First-principles data

At the r2SCAN50 level, SnS2 [Pnnm] (on the lattice of PbS2) shows a computed lowest direct band-gap energy E_dir of 3.186 eV. In the lab, unstrained SnS2 (P-3m1) shows a smallest direct gap of 2.88 eV (optical measurement). At the HSE06 level, tetragonal RbLiWO4 [I-4] (ε_[001] = -2.4%, uniaxial) shows a computed lowest direct band-gap energy E_dir of 6.445 eV.